[DFT-PBEsol] Nb5VMo2 (C2): volume = 16.4 Å³/atom
[DFT (LDA)] CaZn2O3 (P31m) (remark: doubtful: it includes the strain energy of another functional's geometry): formation energy = -2.18 eV/atom
[DFT-r2SCAN] Ta2Nb3VC6 (P3m1): volume = 10.8 Å³/atom
[BLYP] TiAgAl5 (P4/mmm): theoretical band gap = 0.00 eV
[r2SCAN-L] anatase HfO2, at 12 GPa: volume = 13.1 Å³/atom; vs experiment: HfO2 (P21/c) at ambient pressure: volume = 11.53 Å³/atom (diffraction)
[DFT (LDA)] ZnPd2Cu (Fm-3m): density of states within about 0.2 eV of the Fermi level = 0.164 states/eV per atom, mean Fermi velocity = 9.981 10⁵ m/s
[MACE-MPA-0+D3(BJ) (machine-learned potential)] Cd2SnGeP4 (I-4), +3.6% biaxial strain in the (100) plane (remark: without LO-TO splitting): highest zone-center phonon frequency = 324 cm-1
[DFT-HSE06] PtCuAl (P-3m1): lowest optical phonon at the zone centre (negative if imaginary) = 71.28 cm⁻¹
[Stillinger-Weber (force field)] ordered ZnSe0.2Te0.8 (I-4m2): shear modulus (Hill average) = 23.70 GPa, Young's modulus (Hill average) = 62.75 GPa, elastic constant C11 = 92.94 GPa, elastic constant C12 = 39.13 GPa, elastic constant C13 = 46.70 GPa, elastic constant C33 = 83.15 GPa
[r2SCAN+D3(BJ)-ATM] KSrRhH6 (F-43m), +1% biaxial strain in the (110) plane: volume = 12.8 Å³/atom
[TASK] ordered In0.5Ga0.5Bi (Pmm2), on the lattice of InGaSb2: density of states within about 0.2 eV of the Fermi level = 0.337 states/eV per atom, mean Fermi velocity = 11.76 10⁵ m/s
[SevenNet-l3i5 (machine-learned potential)] Ba2TlNbO6 (Fm-3m): lowest optical phonon at the zone centre (negative if imaginary) = -96.38 cm⁻¹
[PET-MAD-S 1.6 (machine-learned potential)] β-W-type Nb3In, at 12 GPa: volume = 17.4 Å³/atom; vs experiment: Nb3In (Pm-3n) at ambient pressure: volume = 18.64 Å³/atom (diffraction)
[DD-RSH-CAM] Cs2AgCl7 (I4/mmm), +2.4% uniaxial strain along [001], other dimensions held: theoretical smallest direct gap = 2.609 eV
[DFT-PBEsol] BaPt3Ag2 (P6/mmm), on the lattice of BaPt3Cu2 (remark: without LO-TO splitting): highest zone-center phonon frequency = 308 cm-1
[DFT (LDA)] RhAsSe (P213): volume = 17.1 Å³/atom
[DFT-PBEsol] InPdAu6 (I4/mmm): elastic constant C33 = 193.2 GPa, elastic constant C44 = 39.25 GPa, Poisson's ratio (Hill average) = 0.404, longitudinal speed of sound in a polycrystal = 3.497 km/s, transverse speed of sound in a polycrystal = 1.402 km/s, elastic Debye temperature = 183.7 K
[DFT-HSE06] Zr3Ti3Ga2P (P-62m): theoretical band gap = 0.00 eV
[BLYP] CdSnAsSb (R3m), +3% uniaxial strain along [0001]: volume = 35.6 Å³/atom
[r2SCAN+rVV10] Hf3TiSe5Te3 (P3m1): lowest optical phonon at the zone centre (negative if imaginary) = 14.27 cm⁻¹
[SOGGA11] VRu (P4/nmm): density of states within about 0.2 eV of the Fermi level = 0.856 states/eV per atom, mean Fermi velocity = 3.527 10⁵ m/s
[DFT-PBEsol] NbW (Cmmm) (remark: without LO-TO splitting): highest zone-center phonon frequency = 236 cm-1
[DFT-PBEsol] ordered Sn0.125Ge0.25Si0.625 (Pmm2): formation energy = 0.07 eV/atom
[rVV10] stibnite-type Bi2S3 (remark: without LO-TO splitting): highest zone-center phonon frequency = 279 cm-1